Simulation summary

Hf2GeO6 (Immm) | LDA | computed minimum vertical band gap 0.892 eV
rutile-type SiO<sub>2</sub> | LDA | volume per atom 7.7 Å3/atom [lab value: volume 7.77 Å³/atom (diffraction)]
antiperovskite PdMn<sub>3</sub>N (Pm-3m) | PBEsol (remark: not the ground state; doubtful) | elastic-constant Debye temperature T<sub>D</sub> 362.8 K
Al<sub>3</sub>GaN<sub>4</sub> (Pmm2) | HSE06 | computed minimum vertical band gap 4.508 eV [lab value: Al0.75Ga0.25N (alloy, wurtzite, P63mc): band gap 5.25 eV (film, 300 K, deep-UV photoluminescence)]
ZnMgO<sub>2</sub> (R3m), +1.5% (0001) biaxial strain, out-of-plane dimension fixed | PBE | static ε<sub>r</sub> 8.3
monoclinic ZrO<sub>2</sub> (P2<sub>1</sub>/c), (100) in-plane biaxial strain of -0.8% | PET-MAD-S 1.6 (machine-learned potential) | energy relative to the unstrained structure 1.771 meV/atom | average in-plane stress (σ<sub>xx</sub> + σ<sub>yy</sub>)/2 (tensile > 0) -2.993 GPa
Hf<sub>2</sub>LaKO<sub>6</sub> (Pmm2) | r2SCAN | formation enthalpy -3.54 eV per atom
Sc<sub>2</sub>AsPO<sub>8</sub> (I-4m2) | SevenNet-0+D3(BJ) (machine-learned potential) | lowest zone-center optical phonon frequency (negative if imaginary) 99.05 cm^-1
cubic ZrN, (110) in-plane biaxial strain of +1.5% | SevenNet-l3i5 (machine-learned potential) | lowest zone-center optical phonon frequency (negative if imaginary) 411.2 cm^-1
GaInSc<sub>2</sub>O<sub>6</sub> (P-3m1), (0001) in-plane biaxial strain of +2% | PBEsol | volume per atom 12.5 Å3/atom
TaZrHf<sub>2</sub>Se<sub>8</sub> (P2/m), uniaxially strained by +0.5% along [010] | r2SCAN+D3(BJ) | maximum first-shell Ta–neighbour separation r<sub>max</sub> 2.626 Å
L10 ZnNi, (001) in-plane biaxial strain of +2% | PBE | lattice constant a 2.765 Å | lattice constant c 3.184 Å | theoretical density 8.461 g/cm³ | mean NN distance 2.522 Å | smallest first-neighbour distance of nickel 2.522 Å | maximum first-shell Ni–neighbour separation r<sub>max</sub> 2.765 Å [lab value: unstrained ZnNi (β1, tetragonal AuCu type, P4/mmm): a = 2.76, c = 3.22 Å]
Bi (C2/m) | r2SCAN+D3(BJ) (remark: doubtful) | density of states N(E) averaged over approximately E<sub>F</sub> ± 0.2 eV 0.571 states/eV per atom | Fermi-surface average of v<sub>F</sub> 12.91 10⁵ m/s
Ca<sub>4</sub>SeTe<sub>3</sub> (P-4m2) | MS2 (remark: doubtful) | CBM effective mass 0.32 m_0
MnNaH<sub>3</sub> (Pm-3m), (111) in-plane biaxial strain of +1.5% | MS2 (remark: not the ground state) | net magnetic moment μ 0.00 Bohr magnetons per atom
LiSb<sub>3</sub>Se<sub>8</sub> (P2<sub>1</sub>/c), at 3 gigapascals | r2SCAN+D3(BJ) | computed E<sub>gap</sub> 0.00 eV